Computed values

InAl<sub>2</sub>P<sub>3</sub> in P3m1
functional: GW (G0W0@LDA)
calculated E<sub>g</sub>: 1.90 eV

ZnAl2O4 spinel in Fd-3m, +1.6% uniaxial strain along [001]
functional: DFT (PBEsol)
remark: without LO-TO splitting
highest phonon wavenumber at q = 0 (without LO–TO splitting): 749 cm⁻¹
experiment: unstrained ZnAl2O4 (Fd-3m): highest zone-centre phonon 758 cm⁻¹ (single crystal, Raman)

W<sub>3</sub>Nb in Pm-3m
functional: PET-MAD-S 1.6 (machine-learned potential)
wavenumber of the lowest-lying optical phonon at the Brillouin zone centre (negative if imaginary): 118.4 cm⁻¹

InBP<sub>2</sub> in R3m
functional: DFT (PBE)
average volume per atom: 18.6 Å3/atom

TiRh2In in Fm-3m
functional: PET-OMAD-S (machine-learned potential)
E<sub>f</sub>: -0.66 eV per atom

VNbCN in Pmm2
functional: DFT (PBE)
calculated E<sub>g</sub>: 0.00 eV

TaW<sub>2</sub>Mo in Pmmm
functional: DFT (PBE)
average volume per atom: 16.5 Å3/atom

CdCl<sub>2</sub> in R-3m, at a pressure of 6 GPa
functional: PBE+D3(BJ)
average volume per atom: 21.5 Å3/atom
experiment: CdCl2 (R-3m) at ambient pressure: volume 24.94 Å³/atom (diffraction)

antiperovskite Ca<sub>3</sub>NSb, +1.6% [001] uniaxial strain, lateral dimensions fixed
functional: DFT-LDA
remark: doubtful: the gap is so narrow that the bands may be inverted
average electron effective mass: 0.11 mₑ

fluorite-type SrCl<sub>2</sub>
functional: PBE+D3(BJ)
Voigt–Reuss–Hill shear modulus: 14.47 GPa
modulus of elasticity (Hill average): 38.41 GPa
c<sub>11</sub>: 71.91 GPa
c<sub>12</sub>: 19.45 GPa
c<sub>44</sub>: 9.50 GPa
experiment: shear modulus 14.41 GPa (fluorite, single crystal, 298 K, isotropic Hill average from single-crystal elastic constants, Brillouin scattering), C11 70.2 GPa (195 K, ultrasonic pulse echo), C12 17.3 GPa (195 K, ultrasonic pulse echo), C44 9.72 GPa (195 K, ultrasonic pulse echo)

alpha-GeTe
functional: DFT (PBEsol)
calculated smallest direct gap: 0.512 eV

zinc-blende BeS in F-43m, [110] axis strained uniaxially by +1%
functional: PBEsol on HSE06 bands+SOC
orientation-averaged electron mobility at 300 K: 567.8 cm²/Vs
electron mobility parallel to the applied stress at 300 K: 719.7 cm²/Vs
average μ<sub>e</sub> perpendicular to the stress direction at T = 300 K: 491.8 cm²/Vs
isotropically averaged hole mobility (T = 300 K): 167.8 cm²/Vs
hole mobility along the stress direction at 300 K: 103.9 cm²/Vs
average μ<sub>h</sub> normal to the stress axis at 300 K: 199.8 cm²/Vs

Pt3Ni2 in P-3m1
functional: PET-OMAD-S (machine-learned potential)
average volume per atom: 14.2 Å3/atom

BeZnS2 in P-4m2
functional: DFT (PBE)
average volume per atom: 17.2 Å3/atom

wurtzite CdS, at a pressure of 1 GPa
functional: WC
calculated E<sub>g</sub>: 1.08 eV
experiment: CdS (P63mc) at ambient pressure: band gap 2.5 eV (298 K)

Ga<sub>3</sub>BAs<sub>4</sub> in P-43m
functional: DFT (PBEsol)
highest zone-center phonon frequency of the computed cell: 524.5 cm⁻¹
mixing energy relative to GaAs and BAs in the F-43m structure: 112.6 meV/atom

TaWN in P3m1
functional: PET-MAD-S 1.6 (machine-learned potential)
average volume per atom: 12.8 Å3/atom

Cs<sub>2</sub>AgYCl<sub>6</sub> in Fm-3m, keeping the Cs<sub>2</sub>AgSbCl<sub>6</sub> lattice
functional: r2SCAN meta-GGA
average nearest-neighbor distance: 2.866 angstrom
mean Y-site bond distance (CN = 6): 2.625 angstrom

Ir<sub>3</sub>Si in Pm-3m, keeping the Ni<sub>3</sub>Si lattice
functional: r2SCAN meta-GGA
calculated E<sub>g</sub>: 0.00 eV

ordered Cd<sub>0.5</sub>Zn<sub>0.5</sub>Te in P3m1
functional: Stillinger-Weber (force field)
average volume per atom: 31.0 Å3/atom

antifluorite Li<sub>2</sub>Te
functional: DFT (PBEsol)
remark: without LO-TO splitting
highest phonon wavenumber at q = 0 (without LO–TO splitting): 307 cm⁻¹

tetragonal PbTiO<sub>3</sub>, at a pressure of 5 GPa
functional: PET-OMat-S (machine-learned potential)
average volume per atom: 12.5 Å3/atom
experiment: PbTiO3 (P4mm) at ambient pressure: volume 12.66 Å³/atom (90 K, diffraction)

tetragonal BaO<sub>2</sub>, (001) biaxial strain, ε = -2.4%
functional: SevenNet-0 (machine-learned potential)
E<sub>strained</sub> − E<sub>unstrained</sub>: 11.11 meV/atom
⟨σ<sub>∥</sub>⟩ (tension positive): -4.521 GPa

IrCu in P-6m2
functional: DFT (PBEsol)
E<sub>f</sub>: 0.15 eV per atom

VZrCSi in P4/mmm
functional: DFT (PBEsol)
remark: without LO-TO splitting
highest phonon wavenumber at q = 0 (without LO–TO splitting): 491 cm⁻¹

AlAs, at a pressure of 2 GPa
functional: GW (G0W0@PBEsol)
calculated E<sub>g</sub>: 1.95 eV
experiment: AlAs (zincblende, F-43m) at ambient pressure: band gap 2.13 eV (300 K, indirect)

face-centered cubic Ti, at a pressure of 4 GPa
functional: DFT (PBE)
average volume per atom: 16.8 Å3/atom
experiment: Ti (P63/mmc) at ambient pressure: volume 17.66 Å³/atom (diffraction)

rock-salt CaS, [001] axis strained uniaxially by -1%
functional: PBE0@PBE
calculated E<sub>g</sub>: 4.15 eV
experiment: unstrained CaS (Fm-3m): band gap 4.4 eV (indirect)

TaVC<sub>2</sub> in P-6m2
functional: DFT (PBEsol)
average volume per atom: 10.2 Å3/atom

Zr2N2S in P-3m1
functional: PET-OMAD-S (machine-learned potential)
orientation-averaged phonon thermal conductivity at 300 K: 18.68 W/m·K
lattice thermal conductivity κ<sub>⊥</sub> (normal to c) at 300 K: 22.99 W/m·K
κ<sub>L</sub>,c(300 K): 10.07 W/m·K
κ<sub>l</sub>,avg (300 K, no isotope scattering): 19.88 W/m·K

Zr<sub>2</sub>Ag in I4/mmm, (001) biaxial strain, ε = -0.75%
functional: DFT (PBEsol)
near-Fermi-level density of states (DOS, window half-width ≈ 0.2 eV): 0.668 states/eV per atom
Fermi-surface average of v<sub>F</sub>: 4.075 10⁵ m/s
orientationally averaged unscreened plasma frequency: 4.256 eV
ab-plane unscreened plasma frequency: 4.080 eV
c-axis Drude plasma frequency: 4.588 eV
(ρλ)_avg over directions: 13.41 10⁻¹⁶ Ω m²

vacancy-ordered double perovskite Cs<sub>2</sub>WCl<sub>6</sub>
functional: r2SCAN meta-GGA
near-Fermi-level density of states (DOS, window half-width ≈ 0.2 eV): 1.477 states/eV per atom